Calculated properties

Mg₃ZnSe₄ (space group P3m1) was studied in MACE-MPA-0+D3(BJ) (machine-learned potential), where its elastic constant C44 equals 15.11 GPa, its Poisson's ratio (Hill average) equals 0.345, its longitudinal speed of sound in a polycrystal equals 4.544 km/s, its transverse speed of sound in a polycrystal equals 2.210 km/s and its elastic Debye temperature equals 251.9 K.
Within PBE+U, Eu₃CoSi₂Ge (space group C2/m) is found to have an energy of formation of -0.46 eV per atom.
Within rev-vdW-DF2, SnS (space group P4/nmm) is found to have a volume of 25.1 Å³ per atom. When SnS (Pnma) is measured, the volume is 24.31 Å³/atom (diffraction).
Within DFT-LDA, WVSe₂Te₂ (space group P-6m2) (remark: doubtful: it includes the strain energy of another functional's geometry) is found to have an energy of formation of -0.38 eV per atom.
TaMoC₂ (space group P4/mmm) was studied in WC, where its volume equals 10.6 Å³ per atom.
SnSiO₄ (space group Cmmm) (-1.2% biaxial strain in the (010) plane) was studied in DFT (PBEsol) (remark: without LO-TO splitting), where its top optical phonon equals 857 cm⁻¹.
Sc₇InN₈ (space group C2/m) (+1.5% uniaxial strain along [010]) was studied in DFT (PBE), where its longest distance from Sc to its first shell of neighbours equals 2.305 Å and its mean transverse strain equals -0.346 %.
W₄MoC₅ (space group Cm) (at 5 GPa) was studied in PET-MAD-S 1.6 (machine-learned potential), where its volume equals 10.3 Å³ per atom.